Computed values

ordered Ga0.5Al0.5N (P4/mmm, no. 123), -2% uniaxial strain parallel to [001] by PBEsol -> volume 8.8 Å³/atom
PbFCl-type SrFCl by LDA -> volume 18.4 Å³/atom; vs experiment: volume = 19.74 Å³/atom (diffraction)
Al2Ti (Immm, no. 71) by PBEsol -> volume 15.9 Å³/atom; vs experiment: Al2Ti (Cmmm): volume = 16.09 Å³/atom (diffraction)
Heusler TiCu2Al, at 16 GPa by EAM (force field) -> volume 12.7 Å³/atom; vs experiment: TiCu2Al (Fm-3m) at ambient pressure: volume = 13.66 Å³/atom (diffraction)
BN (P-6m2, no. 187) by rev-vdW-DF2 -> volume 8.9 Å³/atom; vs experiment: BN (F-43m): volume = 5.91 Å³/atom (diffraction)
zinc blende CdTe (F-43m, no. 216) by LDA -> volume 33.2 Å³/atom; vs experiment: volume = 34.01 Å³/atom (diffraction)
hexagonal La2O2S, +1.6% equibiaxial strain in (0001) by PBE+D3(BJ) -> volume 20.0 Å³/atom; vs experiment: unstrained La2O2S (P-3m1): volume = 19.70 Å³/atom (diffraction)
fluorite-type VH2, -1.5% equibiaxial strain in (001) by PET-OMat-S (machine-learned potential) -> volume 6.1 Å³/atom; vs experiment: unstrained VH2 (Fm-3m): volume = 6.49 Å³/atom (diffraction)
Li2CaGeO4 (I-42m), +3% biaxial strain in the (001) plane by rigid-ion Morse (force field) -> volume 11.3 Å³/atom; vs experiment: unstrained Li2CaGeO4 (I-42m): volume = 10.89 Å³/atom (diffraction)
zinc-blende InP (F-43m) by GFN1-xTB (tight binding) -> volume 26.7 Å³/atom; vs experiment: volume = 25.03 Å³/atom (diffraction)
θ-TaN, +2.25% uniaxial strain parallel to [1-100] by PET-OMat-S (machine-learned potential) -> volume 11.1 Å³/atom; vs experiment: unstrained TaN (P-6m2): volume = 10.78 Å³/atom (diffraction)
Pt5AlP (P4/mmm, no. 123) by PET-OMAD-S (machine-learned potential) -> volume 14.7 Å³/atom
Pd2CuAu (P3m1, no. 156) by r2SCAN -> volume 14.9 Å³/atom
rock-salt SrO (Fm-3m), +1% biaxial strain in the (111) plane by PBEsol -> volume 17.1 Å³/atom; vs experiment: unstrained SrO (Fm-3m): volume = 17.01 Å³/atom (diffraction)
YGa2 (P6/mmm), +2.4% biaxial strain in the (0001) plane by PBEsol -> volume 20.0 Å³/atom; vs experiment: unstrained YGa2 (P6/mmm): volume = 21.10 Å³/atom (diffraction)
FeAs2 (Pnnm, no. 58), -1.5% uniaxial strain parallel to [100] by r2SCAN -> volume 14.9 Å³/atom; vs experiment: unstrained FeAs2 (Pnnm): volume = 15.24 Å³/atom (diffraction)
cubic ReO3 (Pm-3m, no. 221), at 10 GPa by PBEsol -> volume 12.7 Å³/atom; vs experiment: ReO3 (Pm-3m) at ambient pressure: volume = 13.02 Å³/atom (diffraction)
TiAgGa2 (I-4m2, no. 119) by PBE -> volume 16.7 Å³/atom
rock-salt BaS (Fm-3m) by PBE -> volume 33.4 Å³/atom; vs experiment: volume = 32.58 Å³/atom (diffraction)
BaZn2Si2 (I4/mmm, no. 139) by PBEsol -> volume 19.7 Å³/atom
B3N2As (I-4m2, no. 119) by GFN1-xTB (tight binding) -> volume 8.2 Å³/atom
CaBe2As2 (P-3m1) by PBEsol -> volume 17.3 Å³/atom
LiScS2 (R-3m, no. 166) by PBEsol -> volume 17.3 Å³/atom
rock-salt ScN (Fm-3m), +1.6% uniaxial strain along [110] by PET-MAD-S 1.6 (machine-learned potential) -> volume 11.3 Å³/atom; vs experiment: unstrained ScN (Fm-3m): volume = 11.46 Å³/atom (diffraction)
ZnCd3Te4 (P-43m) by PET-OMAD-S (machine-learned potential) -> volume 32.6 Å³/atom
anatase TiO2, +2% equibiaxial strain in (001) by PET-OMat-S (machine-learned potential) -> volume 11.9 Å³/atom; vs experiment: unstrained TiO2 (I41/amd): volume = 11.36 Å³/atom (diffraction)
shandite-type Ni3Sn2S2 (R-3m) by PBEsol -> volume 15.8 Å³/atom; vs experiment: volume = 16.25 Å³/atom (diffraction)
B1 LaP, +1.5% uniaxial strain parallel to [001] by PBEsol -> volume 27.0 Å³/atom; vs experiment: unstrained LaP (Fm-3m): volume = 27.18 Å³/atom (diffraction)
In (Im-3m, no. 229) by PW91 -> volume 27.4 Å³/atom; vs experiment: In (I4/mmm): volume = 26.14 Å³/atom (diffraction)
normal spinel Mg2SnO4 by rigid-ion Morse (force field) -> volume 11.6 Å³/atom
NiCuIn (I4mm, no. 107) by PBEsol -> volume 13.8 Å³/atom
LiBGeO4 (I-4, no. 82) by LDA -> volume 9.8 Å³/atom; vs experiment: volume = 9.99 Å³/atom (diffraction)